Calculated properties

Crystal	Space group	System	experiment	Theory	Remark	Result
Al4Zr2C5	R-3m	N substituting for C (next to 5 Al), 1 in 15	-	TM	-	DOS within ~0.4 eV of EF 0.108 states/eV per atom
CsRb₂Ag₃As₂	R-3m	neutral As vacancy (VAs), supercell of 32 atoms	-	r²SCAN0	doubtful	theoretical max. energy gap near EF 1.308 eV; net μ_spin per cell 1 μ_B
ordered MoSe₁.₅Te₀.₅	Pm	two-dimensional crystal, 1-layer	-	r²SCAN+D3(BJ)	doubtful	electron affinity (EA) 5.25 eV
Si₇C	Cm	P substituting for C (PC) (site 2 of 2), site fraction 1/4	-	HSE06	-	DOS within ~0.4 eV of EF 0.077 states/eV per atom
SnGeSi10	P3m1	As substituting for Si (site 9 of 10), 1 in 40	-	SevenNet-l3i5 (machine-learned potential)	-	substitution energy E_sub 0.48 eV
LaPdHg	P31m	Co substituting for Pd (CoPd) (next to 6 Hg and 3 La), site fraction 1/9	-	HSEsol	-	DOS within ~0.4 eV of EF 0.548 states/eV per atom; spin polarisation of the electronic states near the Fermi level -0.70 %; net μ_spin per cell 1.904 μ_B; largest local spin magnetic moment μ_spin 1.974 μ_B
Co5RuNi6Cu3	P31m	-	-	PBEsol	-	formation energy from the elements 0.04 eV/atom
LaTaN2O	Pmc21	-	LaTaN2O (perovskite): optical gap = 2.0 eV (powder, 298 K, diffuse reflectance onset)	HSE06	-	theoretical max. energy gap near EF 1.973 eV; theoretical gap between the highest occupied and lowest unoccupied levels 1.973 eV
YCu₃P₂(11-20)	P-3m1	5.9 Å thick film	-	LDA	-	work function 4.59 eV
RhCu(001)	I4₁/amd	11.1 Å thick film	-	PBEsol	-	DOS within ~0.2 eV of EF 1.539 states/eV per atom
Ni₅B₃	Fmmm	Zn substituting for Ni (ZnNi) (4-fold site), site fraction 1/20	-	HSE06	-	DOS within ~0.4 eV of EF 0.311 states/eV per atom
ordered Hf₀.₅Zr₂.₅In₂	P4/mmm	-	-	r2SCAN	-	cell parameter a 3.151 Å; c-axis lattice parameter 22.42 Å; crystallographic density Dx 8.163 g/cm³; mean NN distance 3.143 Å; separation of the closest pair of atoms 3.136 Å
La₂IrAu₃Ga₄	C222	Ag substituting for Au (AgAu) (5-fold site), site fraction 1/9	-	r2SCAN	-	substitution energy E_sub 1.02 eV
V5Se4	I4/m	(110) surface, 19.5 Å film	-	PBEsol	-	DOS within ~0.2 eV of EF 0.840 states/eV per atom
hafnium triselenide	P2₁/m	Te substituting for Se (TeSe) (site 2 of 3), site fraction 1/24	undoped HfSe3 (ZrSe3 type, P21/m): optical gap = 1.02 eV (diffuse reflectance spectroscopy)	HSE06+D3(BJ)	-	theoretical max. energy gap near EF 0.927 eV; theoretical gap between the highest occupied and lowest unoccupied levels 0.927 eV
Ca₆SnO₈	Fm-3m	-	-	GW (G0W0@HSE06)	-	theoretical max. energy gap near EF 5.530 eV; theoretical gap between the highest occupied and lowest unoccupied levels 5.530 eV
HgCd₂(001)	I4/mmm	17.3 Å thick film	-	r2SCAN	-	surface energy 0.81 J/m^2
In3GaPAs3	P3m1	(11-20) surface, 6.3 Å film	-	HSE06	-	theoretical minimum vertical band gap 1.639 eV
ordered Hf₀.₈Ti₀.₂N(001)	I4/m	4.5 Å thick film	-	r²SCAN+SOC	doubtful: it includes the strain energy of another functional's geometry	surface energy 1.64 J/m^2
ZrMn₄In	F-43m	-	-	HSE06	-	DOS within ~0.4 eV of EF 0.403 states/eV per atom; spin polarisation of the electronic states near the Fermi level -32.99 %; largest local spin magnetic moment μ_spin 4.167 μ_B
calcium squarate(110)	I4₁/amd	7.3 Å thick film	-	PBEsol+D3(BJ)	-	electron affinity (EA) 3.39 eV
Sc4GeN3	P63/mmc	Sn substituting for Ge, 16.7% Sn	-	r²SCAN+SOC	-	DOS within ~0.4 eV of EF 0.188 states/eV per atom
orthorhombic copper germanium selenide	-	Au substituting for Ge (AuGe), site fraction 1/5	-	HSE06	-	substitution energy E_sub 1.88 eV
Sr3Mn2FeO9	P3m1	neutral Sr vacancy (site 2 of 3), 45-atom cell	-	r2SCAN	-	spin polarisation of the electronic states near the Fermi level 26.06 %; net μ_spin per cell 10.01 μ_B; largest local spin magnetic moment μ_spin 2.690 μ_B
NbMoS₃Se	Cm	two-dimensional crystal, 2-layer	-	rVV10	-	DOS within ~0.2 eV of EF 0.418 states/eV per atom; spin polarisation of the electronic states near the Fermi level 10.15 %; largest local spin magnetic moment μ_spin 0.097 μ_B
layered LiCrO2	R-3m	-	ordered moment = 2.68 μB (for Cr, neutron diffraction)	HSE06	not the ground state	theoretical max. energy gap near EF 4.153 eV; theoretical gap between the highest occupied and lowest unoccupied levels 4.153 eV; largest local spin magnetic moment μ_spin 2.875 μ_B
ordered HfSnS₁.₅Se₂.₅	P3m1	-	-	r2SCAN	-	theoretical max. energy gap near EF 0.729 eV; theoretical gap between the highest occupied and lowest unoccupied levels 0.729 eV
In₂Al₄As₃Sb₃	P3m1	Sn substituting for Sb (SnSb) (site 3 of 3), site fraction 1/12	-	HSE06	-	theoretical gap between the highest occupied and lowest unoccupied levels 0.000 eV
La₄YAu₅	P4/mmm	-	-	SevenNet-0 (machine-learned potential)	without LO-TO splitting	highest-frequency Γ mode without LO–TO splitting 112 cm⁻¹
PbSnS₂	P-1	neutral antisite S on the Sn sublattice (SSn), supercell of 32 atoms	-	r²SCAN+rVV10	doubtful: the cells may differ in a second way, such as a distortion that only some of them made, so their differences needn't come from the stated change	theoretical gap between the highest occupied and lowest unoccupied levels 0.155 eV
TlGe3SbTe5	Cm	Se substituting for Te (site 3 of 5), 1 in 15	-	HSE06	doubtful: it includes the strain energy of another functional's geometry	substitution energy E_sub -0.09 eV
VHfTaC3	I4mm	(110) surface, 4.4 Å film	-	HSE03	-	work function 3.27 eV